Simulation summary

With DFT-PBEsol, we obtain for CoPt [Pmma, orthorhombic] (at 20 GPa) a ν (Hill average) of 0.347, a longitudinal wave velocity of the polycrystalline aggregate of 5.381 km s⁻¹, a speed of sound (shear waves, polycrystal) of 2.604 km s⁻¹ and a Debye temperature (elastic) of 379.3 K.
With PBEsol+D3(BJ), we obtain for KLiTlSb [R3m, rhombohedral] an elastic constant C44 of 12.94 GPa, a ν (Hill average) of 0.288, a longitudinal wave velocity of the polycrystalline aggregate of 2.650 km s⁻¹, a speed of sound (shear waves, polycrystal) of 1.447 km s⁻¹ and a Debye temperature (elastic) of 156.2 K.
With DFT-PBEsol, we obtain for 3R-CaSi2 a DOS near E_F (about ±0.2 eV) of 0.286 states/eV per atom, a ⟨v_F⟩ of 4.051 10⁵ m/s, a VRH shear modulus G of 48.02 GPa, an aggregate Young's modulus Y (VRH) of 115.7 GPa, an elastic constant C11 of 134.2 GPa and an elastic constant C12 of 41.00 GPa.
Calculations on TaWSSe3 [P-3m1, trigonal] (at 8 GPa) with SCAN+rVV10 yield an average volume per atom of 18.4 Å³/atom.
With DFT-PBEsol, we obtain for Hf2RuPdP2 [P-4m2, tetragonal] an elastic constant C13 of 147.1 GPa, an elastic constant C33 of 211.1 GPa, an elastic constant C44 of 68.49 GPa, a ν (Hill average) of 0.360, a longitudinal wave velocity of the polycrystalline aggregate of 4.913 km s⁻¹ and a speed of sound (shear waves, polycrystal) of 2.296 km s⁻¹.
With PET-MAD-S 1.6+D3(BJ) (machine-learned potential), we obtain for C20H12N4S4 [C2/c, monoclinic] a VRH shear modulus G of 4.46 GPa, an aggregate Young's modulus Y (VRH) of 11.70 GPa and a ν (Hill average) of 0.312.
Calculations on Lu2Mo2C3 [C2/m] (-0.75% biaxial strain in the (001) plane) with DFT-r2SCAN yield a DOS near E_F (about ±0.2 eV) of 0.294 states/eV per atom, an energy relative to the unstrained structure of 2.046 meV atom⁻¹ and a mean in-plane stress σ_∥ (positive = tensile) of -2.808 GPa.
Calculations on 21H-SiC with DFT-r2SCAN (remark: without LO-TO splitting) yield a maximum zone-center phonon frequency (no LO-TO splitting) of 973 cm⁻¹. In the lab, SiC (3-layer polytype, F-43m) shows a highest zone-centre phonon of 795 cm⁻¹ (Raman).
Calculations on Co5Al3 [P3m1, trigonal] with HISS (remark: doubtful) yield an average volume per atom of 13.4 Å³/atom.
Calculations on YGeTaO6 [P42nm, tetragonal] with DFT-r2SCAN yield a ρ of 6.849 g/cm^3, a ⟨d_NN⟩ of 1.953 Å, a cell length a of 4.756 Å, a c of 9.399 Å and an Y-site bond length averaged over the 6 nearest neighbours of 2.238 Å.
With DFT-PBEsol, we obtain for In2Sn5 [R-3m, rhombohedral] a computed E_gap of 0.00 eV.
With DFT-r2SCAN, we obtain for Ca3Mg3In2Ga [P-62m, hexagonal] (remark: doubtful) a DOS near E_F (about ±0.2 eV) of 0.488 states/eV per atom.
Calculations on Sn5Pb4Si3 [P3m1] with TASK yield a DOS near E_F (about ±0.4 eV) of 0.145 states/eV per atom.
With GW (G₀W₀@HSE06), we obtain for PtS2 [P63mc, hexagonal] a computed E_g (direct) of 2.132 eV.
With DFT-PBEsol, we obtain for Ru2CoPt4Cu [P4/mmm, tetragonal] (-1.5% biaxial strain in the (001) plane) a DOS near E_F (about ±0.2 eV) of 1.133 states/eV per atom, a degree of spin polarisation around E_F of -6.42 %, a largest local spin magnetic moment μ_spin of 1.817 μ_B, a magnetocrystalline anisotropy energy density (positive for an easy axis) of -1.403 MJ/m³, an orbital contribution to the magnetic moment of the most magnetic element of 0.040 μ_B and an energy relative to the unstrained structure of 8.009 meV atom⁻¹.
With DFT-PBEsol, we obtain for Y3GaO6 [Cmc21, orthorhombic] (+0.8% uniaxial strain along [100]) (remark: doubtful) an orientationally averaged effective hole mass (harmonic average) of 1.817 m_0.
Calculations on Mg2Ga6N [Fm-3m, cubic] with DFT-HSE06 yield an elastic constant C11 of 17.43 GPa, an elastic constant C12 of 43.56 GPa and an elastic constant C44 of -5.88 GPa.
Calculations on CsLiCdSe2 [P2/m, monoclinic] with DFT-r2SCAN yield a ΔE relative to the I-4m2 configuration of 10.72 meV atom⁻¹.
Calculations on Fe3MnNi12 [P4/mmm, tetragonal] with HISS yield a magnetic moment of 1.48 Bohr magnetons per atom.
Calculations on CdHgSe2 [I-42d, tetragonal] with DFT-r2SCAN yield an enthalpy of formation of -0.52 eV per atom.
With DFT-r2SCAN, we obtain for Zn2GePbAs4 [I-42m, tetragonal] a ρ of 6.020 g/cm^3, a ⟨d_NN⟩ of 2.486 Å, a cell length a of 5.843 Å, a c of 11.48 Å and a Pb-site bond length averaged over the 4 nearest neighbours of 2.728 Å.
Calculations on CoPtAl2 [P21, monoclinic] (-0.75% uniaxial strain along [100]) with PBEsol+DMFT yield a maximum long-time d-shell magnetic moment in the paramagnetic phase of 0.415 μ_B, a maximum instantaneous local moment of a d shell of 1.383 μ_B and a mass enhancement factor of 1.565.
With r2SCAN+D3(BJ), we obtain for RuO4 [C2/c, monoclinic] (at 1.5 GPa) a first-shell O bond distance (max.) of 1.688 Å and a relative volume change of -6.919 %.
Calculations on TiFe4Ir [F-43m] (+2.4% uniaxial strain along [001]) with DFT-r2SCAN (remark: doubtful) yield a DOS near E_F (about ±0.2 eV) of 0.848 states/eV per atom, a degree of spin polarisation around E_F of -57.86 %, a largest local spin magnetic moment μ_spin of 2.728 μ_B, an orbital contribution to the magnetic moment of the most magnetic element of 0.082 μ_B, an energy relative to the unstrained structure of 4.241 meV atom⁻¹ and an axial stress under uniaxial loading (tensile positive) of 4.426 GPa.
With CHGNet 0.3.0+D3(BJ) (machine-learned potential), we obtain for C4H11NO2 [P21/c, monoclinic] (at 1.5 GPa) an average volume per atom of 6.7 Å³/atom. In the lab, C4H11NO2 (P21/c) at ambient pressure shows a volume of 7.95 Å³/atom (200 K, diffraction).
Calculations on FePd2Ni5 [I4/mmm, tetragonal] (at 1.5 GPa) with BEEF-vdW yield a magnetic moment of 0.82 Bohr magnetons per atom.
Calculations on InGaSSe [Pmn21] (-2% biaxial strain in the (001) plane) with DFT-PBEsol (remark: doubtful: it relaxed to a cell whose proportions differ from the given one's by over 8%) yield an orientationally averaged effective hole mass (harmonic average) of 0.312 m_0, an energy relative to the unstrained structure of 4.568 meV atom⁻¹ and a mean in-plane stress σ_∥ (positive = tensile) of -1.500 GPa.
With DFT-PBEsol, we obtain for La2WO6 [Pmn21] (-1.5% biaxial strain in the (001) plane) (remark: without LO-TO splitting) a maximum zone-center phonon frequency (no LO-TO splitting) of 883 cm⁻¹.
With HSE12s, we obtain for MnZn12 [Im-3, cubic] a DOS near E_F (about ±0.4 eV) of 0.282 states/eV per atom, a degree of spin polarisation around E_F of -4.21 % and a largest local spin magnetic moment μ_spin of 4.263 μ_B.
With PET-OMat-S (machine-learned potential), we obtain for YNiIn [C2/m, monoclinic] a minimum optical phonon frequency ω_min at the Γ point (imaginary modes negative) of 72.83 cm⁻¹.
Calculations on TaCo4Au [F-43m] (spins alternating (001) planes) with DFT-HSE06 (remark: doubtful) yield a magnetic moment of 0.02 Bohr magnetons per atom.
Calculations on PuSn [Fm-3m] with DFT-HSE06 (remark: not the ground state) yield a computed E_gap of 0.00 eV.